DFT results

When tetragonal lanthanum oxide chloride [P4/nmm, #129] is calculated with PBE0, the computed energy gap is 6.39 eV.
When a two-dimensional crystal of HfZrS2Se2 (under an in-plane biaxial strain of +1%) is calculated with revPBE, the computed energy gap is 0.73 eV.
When monoclinic scandium orthoaluminate [Cm, #8] is calculated with rSCAN (remark: doubtful), the electron effective mass is 1.66 m₀.
When tetragonal barium hafnium oxide (Ba2HfO4) [I4/mmm, #139] (at 8 gigapascals) is calculated with PBEsol, the cell volume per atom is 15.6 A^3/atom.
We ran HSE06 on trigonal titanium tin sulfide (TiSnS4) [P-3m1, #164] ((0001) biaxial strain, ε = -1.6%) and found that its computed min. direct gap is 1.287 eV.
When Ta2NbN3 [Imm2] is calculated with PET-MAD-S 1.6 (machine-learned potential) (remark: without LO-TO splitting), the ω_max(Γ) is 716 cm^-1.
We ran HSE06@PBE on SiGe [P-6m2] (-1% biaxial strain in the (10-10) plane) and found that its computed min. direct gap is 0.991 eV.
We ran r²SCAN on BeGeCTe [I212121] (-2.4% uniaxial strain along [100]) and found that its cell volume per atom is 16.7 A^3/atom.
We ran PBEsol on tetragonal barium zirconium titanium oxide (Ba2ZrTiO6) [P4/mmm, #123] (at 16 gigapascals) and found that its volume change is -7.651 %.
When hexagonal LaSbTe4 [P-6m2, #187] is calculated with SevenNet-0 (machine-learned potential) (remark: doubtful: it includes the strain energy of another functional's geometry), the ΔH_f is -0.58 eV per atom.
When tetragonal Fe2SSe [P4/nmm, #129] is calculated with r2SCAN+rVV10 (remark: doubtful), the density of states within about 0.2 eV of the Fermi energy is 0.615 states/eV per atom.
We ran PBEsol on fully lithiated graphite (LiC6) ((0001) biaxial strain, ε = -3%) and found that its lowest zone-centre optic mode frequency (negative when imaginary) is 235.8 cm^-1.
We ran PBEsol on SnSi5Ge6 [C2] and found that its a is 12.58 Å, its lattice parameter b is 5.630 Å, its c-axis length is 7.963 Å, its volumetric mass density is 4.313 g/cm^3, its mean nearest-neighbor separation is 2.413 Å and its angle β between the conventional lattice vectors a and c is 108.4 deg.
When α-aluminum(III) oxide ((0001) biaxial strain, ε = -2.4%) is calculated with SevenNet-0 (machine-learned potential), the cell volume per atom is 8.5 A^3/atom. As measured, unstrained Al2O3 (R-3c) has a volume of 8.47 Å³/atom (diffraction).
We ran MACE-MPA-0 (machine-learned potential) on orthorhombic lead titanium tin oxide (Pb2TiSnO6) [Pmm2, #25] and found that its ΔH_f is -2.00 eV per atom.
When tetragonal BVO4 [I-4, #82] is calculated with r²SCAN (remark: doubtful), the cell volume per atom is 14.1 A^3/atom.
We ran rev-vdW-DF2 on Ga2NCl [P-6m2] and found that its volumetric mass density is 3.848 g/cm^3, its mean nearest-neighbor separation is 2.218 Å, its a is 3.255 Å, its c-axis length is 17.77 Å and its ⟨d_NN⟩ (N site, 3-fold coordination) is 1.879 Å.
When tetragonal In2AlSbAs2 [I-4m2, #119] is calculated with PBE, the volumetric mass density is 4.961 g/cm^3, the mean nearest-neighbor separation is 2.635 Å, the a is 4.371 Å, the c-axis length is 18.51 Å and the ⟨d_NN⟩ (Sb site, 4-fold coordination) is 2.809 Å.
When monoclinic hafnium zirconium niobium oxide (HfZr2NbO8) [Cm, #8] is calculated with SevenNet-0 (machine-learned potential), the ΔH_f is -3.17 eV per atom.
When HfO2 [Pca21] is calculated with PBEsol, the ΔH_f is -3.55 eV per atom. Measurements on HfO2 (monoclinic, P21/c) find a formation enthalpy of -1144.7 kJ/mol (298 K).
When cubic tungstia [Pm-3m, #221] (uniaxially strained by +0.8% along [001]) is calculated with PBE0@PBE, the computed energy gap is 2.80 eV. As measured, WO3 (P21/c) has a band gap of 2.8 eV (n-type).
When cubic stannous selenide [Fm-3m, #225] (fixed GeSe cell) is calculated with PET-MAD-S 1.6 (machine-learned potential), the G_H is 25.97 GPa, the E_Hill is 72.33 GPa, the elastic stiffness c11 is 267.7 GPa, the elastic stiffness c12 is 34.86 GPa, the elastic stiffness c44 is 2.39 GPa and the VRH Poisson's ratio is 0.393. When unstrained SnSe (α, Pnma) is measured, the shear modulus is 16 GPa, the Young's modulus is 39 GPa and the Poisson's ratio is 0.22.
When tetragonal HfTi3 intermetallic [P4/mmm, #123] is calculated with AM05, the density of states within about 0.2 eV of the Fermi energy is 1.702 states/eV per atom.
We ran PBE on monoclinic FeCo2Ni intermetallic [C2/m, #12] and found that its net magnetic moment μ is 1.65 Bohr magnetons per atom.
We ran LDA on L12 HfIr3 (remark: without LO-TO splitting) and found that its ω_max(Γ) is 185 cm^-1.
We ran PBE on rhombohedral nickel hydride (Ni2H) [R-3m, #166] (uniaxially strained by -1% along [0001]) and found that its net magnetic moment μ is 0.14 Bohr magnetons per atom.
We ran r²SCAN on tetragonal copper monoxide [P42/mmc, #131] ((001) biaxial strain, ε = +1.6%) and found that its density of states within about 0.2 eV of the Fermi energy is 0.530 states/eV per atom, its average band velocity magnitude at E_F is 3.109 10⁵ m/s, its ΔE vs. the undeformed cell is 3.139 meV per atom and its mean in-plane stress (negative in compression) is 3.156 GPa.
When monoclinic vanadium tin niobium sulfide (VSn2NbS8) [P2/m, #10] is calculated with PBE+D3(BJ), the a is 6.066 Å, the lattice parameter b is 3.509 Å, the c-axis length is 11.38 Å, the volumetric mass density is 4.373 g/cm^3, the mean nearest-neighbor separation is 2.489 Å and the angle β between the conventional lattice vectors a and c is 90.05 deg.
When monoclinic cesium lithium cobalt fluoride (Cs2LiCo3F12) [C2/m, #12] is calculated with PBE+U, the a is 12.46 Å, the lattice parameter b is 7.432 Å, the c-axis length is 7.256 Å and the angle β between the conventional lattice vectors a and c is 123.5 deg.
We ran LDA on monoclinic scandium aluminum nitride (ScAl7N8) [Cm, #8] (shear strain of +1.5% between the [100] and [001] directions) (remark: doubtful) and found that its harmonic average of the effective mass of holes over crystal directions is 0.802 m₀.
We ran SevenNet-0 (machine-learned potential) on cubic Sb2Os2O7 [Fd-3m, #227] and found that its K_0 is 215 GPa.
When rhombohedral HfMoCN [R3m, #160] is calculated with PBEsol, the density of states within about 0.2 eV of the Fermi energy is 0.506 states/eV per atom.